First-principles data

When In<sub>Cd</sub> in NaCdSb [Pnma, #62] (1 in 8) is calculated with r²SCAN, the length of lattice vector a is 7.899 Å, the lattice parameter b is 4.738 Å, the c lattice constant is 8.696 Å, the average distance from the impurity site to the 4 nearest atoms is 2.944 Å and the change in cell volume per atom is 0.708 %. We ran PBE on a (11-20)-oriented Ga<sub>2</sub>NAs surface [R3m, #160] (3.6 Å film) and found that its electron affinity (EA) is 3.35 eV. We ran PBEsol on antifluorite Li<sub>2</sub>O and found that its static k value is 7.5. Experimentally, it has a static permittivity of 6 (at 7-15 GHz, before irradiation, microwave cavity perturbation). We ran PBE on MgZn<sub>2</sub>Cd<sub>3</sub>O<sub>6</sub> [C2, #5] and found that its orientationally averaged effective hole mass (harmonic average) is 0.220 m_0 and its formation energy referenced to the C2 phases of MgZn<sub>5</sub>O<sub>6</sub> and MgCd<sub>5</sub>O<sub>6</sub> is 18.82 meV atom⁻¹. When F<sub>O</sub> (site 3 of 3) in RuIr<sub>3</sub>O<sub>8</sub> [Cmmm, #65] (12.5% F) is calculated with r²SCAN, the density of electronic states g(E) within roughly 0.4 eV on either side of the Fermi level is 0.472 states/eV per atom. We ran r²SCAN on V2NbWO8 [Imm2] and found that its calculated E<sub>gap</sub> is 0.00 eV. We ran LDA on a (110) thin film of BP (about 8 Å thick, with Sb for the outermost P) and found that its average nearest-neighbor distance is 1.944 Å, its vertical distance between the top and bottom atoms is 7.466 Å and its distance from a substituted site to the nearest host atom in the film is 2.163 Å. When PdPt<sub>2</sub>Ni<sub>3</sub>Ge<sub>2</sub>Si [Pm, #6] is calculated with RPBE, the volume is 14.1 A^3/atom. We ran PBE on a (11-20)-oriented RuIr surface [P-6m2, #187] (5.5 Å film) and found that its specific surface energy is 3.25 J/m2. When a (110)-oriented anatase TiO<sub>2</sub> surface (6.6 Å film) is calculated with HSE06, the electron affinity (EA) is 3.71 eV. Measurements on TiO2 (anatase, I41/amd) find an electron affinity of 4.2 eV. When the (110) surface of L10 CoPt [P4/mmm] (11.3 Å film) is calculated with PBEsol (remark: doubtful), the spin polarisation in the vicinity of the Fermi level is -72.67 %. When SnPb<sub>3</sub>Ge<sub>4</sub>Si<sub>4</sub> [Cm, #8] is calculated with MACE-MPA-0 (machine-learned potential), the shear modulus (VRH average) is 19.10 GPa, the VRH Young's modulus is 50.90 GPa, the highest zone-center phonon frequency of the computed cell is 346.9 cm⁻¹, the formation energy referenced to the Cm phases of SnGeSi and PbGeSi is 10.15 meV atom⁻¹, the ν<sub>VRH</sub> is 0.332 and the longitudinal acoustic velocity (polycrystalline average) is 3.612 km/s. When a (001)-oriented FeSi-type OsSi surface (7.1 Å film) is calculated with PBE (remark: doubtful: it includes the strain energy of another functional's geometry), the specific surface energy is 2.52 J/m2. When Sb<sub>Pb</sub> in Li<sub>2</sub>PbGeSe<sub>4</sub> [I-4, #82] (1 in 4) is calculated with SevenNet-l3i5 (machine-learned potential), the substitutional energy is 1.12 eV. We ran LDA on a (110)-oriented ZrTiN<sub>2</sub> surface [P4/mmm, #123] (6.6 Å film) (remark: doubtful: it includes the strain energy of another functional's geometry) and found that its specific surface energy is 1.72 J/m2. When a (010)-oriented orthorhombic PdSi surface (6.9 Å film) is calculated with PBEsol, the WF is 4.71 eV. We ran PBE on a (100)-oriented Au<sub>3</sub>In surface [Pmmn, #59] (4.7 Å film) and found that its density of electronic states g(E) within roughly 0.2 eV on either side of the Fermi level is 0.370 states/eV per atom. When the (11-20) surface of Zn4SSe2Te [P3m1] (6.0 Å film) is calculated with PBEsol, the specific surface energy is 0.33 J/m2. We ran PBE+D3(BJ) on As<sub>2</sub>Sb<sub>2</sub>SeTe<sub>5</sub> [Pm, #6] and found that its average layer spacing d<sub>avg</sub> is 9.662 Å. We ran PBE+D3(BJ) on a sheet of SnO [Pmn21] (3 layers) and found that its electron effective mass m* is 0.35 m_0. We ran r2SCAN+D4 on Bi<sub>2</sub>O<sub>2</sub>Se [I4/mmm, #139] (remark: doubtful: it includes the strain energy of another functional's geometry) and found that its heat of formation is -1.14 eV/atom. As measured, it has a formation enthalpy of -437.7 kJ/mol, or -0.9072 eV/atom (298 K, temperature dependence of measured decomposition pressure). We ran HSE06@PBE on Ruddlesden-Popper Ba<sub>2</sub>SnO<sub>4</sub> and found that its calculated minimum direct energy gap is 4.673 eV. We ran r2SCAN+rVV10 on a 2D slab of brucite-type H<sub>2</sub>FeO<sub>2</sub> (2 layers) and found that its cleavage energy E<sub>cl</sub> is 0.72 J/m2. We ran PBE on CsLiBrCl [P4/nmm, #129] and found that its shear modulus (VRH average) is 6.24 GPa, its VRH Young's modulus is 16.53 GPa, its second-order elastic constant C<sub>11</sub> is 23.05 GPa, its second-order elastic constant C<sub>12</sub> is 19.99 GPa, its second-order elastic constant C<sub>13</sub> is 6.01 GPa and its second-order elastic constant C<sub>33</sub> is 31.28 GPa. When epsilon-FeSi-type NiSi is calculated with PBE (remark: doubtful: it includes the strain energy of another functional's geometry), the heat of formation is -0.37 eV/atom. As measured, NiSi (Pnma) has a formation enthalpy of -20.6 kcal/mol (298 K). When a 2D slab of TaSSe [P6<sub>3</sub>mc, #186] (1 layer) is calculated with optB86b-vdW (remark: doubtful), the WF is 5.62 eV. When L10 NiZn [P4/mmm, #123] is calculated with PBE, the length of lattice vector a is 2.716 Å, the c lattice constant is 3.280 Å, the crystallographic density D<sub>x</sub> is 8.512 g/cm^3, the average nearest-neighbor distance is 2.526 Å and the shortest nearest-neighbor distance is 2.526 Å. As measured, it has a = 2.76, c = 3.22 Å (β1, tetragonal AuCu type). When v<sub>Te</sub><sup>0</sup> in Ga<sub>2</sub>S<sub>2</sub>Te [I4<sub>1</sub>md, #109] (40-atom cell, from the pure elements) is calculated with r²SCAN, the ΔE<sub>f</sub> is 2.44 eV. When Hg<sub>Al</sub> (site 1 of 3) in LuAl<sub>3</sub>O<sub>6</sub> [R3, #146] (1 in 12) is calculated with PBE+D3, the total spin moment m<sub>s</sub> of the cell is 1 Bohr magnetons and the maximum local spin moment is 0.125 Bohr magnetons. We ran PBEsol on Er<sub>Ti</sub> in Ti<sub>2</sub>SiGeO<sub>8</sub> [Immm, #71] (1 in 6) and found that its length of lattice vector a is 5.755 Å, its lattice parameter b is 6.345 Å, its c lattice constant is 6.423 Å, its average distance from the impurity site to the 6 nearest atoms is 2.102 Å and its change in cell volume per atom is 2.898 %. When H<sub>i</sub><sup>0</sup> in Ge<sub>3</sub>Si<sub>3</sub>N<sub>8</sub> [P-6, #174] (28-atom cell) is calculated with PBEsol, the calculated maximum bandgap in the neighbourhood of the Fermi energy is 3.110 eV and the calculated HOMO-LUMO energy gap ΔE<sub>HL</sub> is 0.000 eV. We ran PBEsol on Hf2CoNi3Si4 [C222] and found that its density of electronic states g(E) within roughly 0.4 eV on either side of the Fermi level is 0.570 states/eV per atom, its spin polarisation in the vicinity of the Fermi level is -0.49 % and its maximum local spin moment is 0.475 Bohr magnetons.